According to GGA-PBEsol, InAl4BP6 [P3m1] (cell parameters taken from InAl4BAs6) has a computed lowest direct bandgap of 0.197 eV.

At the rigid-ion Morse (force field) level, CaGeO3 perovskite [Pnma] (ε_biax = -2.25% in the (100) plane) shows a volume per atom of 10.2 Å³ per atom. Experimentally, unstrained CaGeO3 (Pnma) has a volume of 10.32 Å³/atom (diffraction).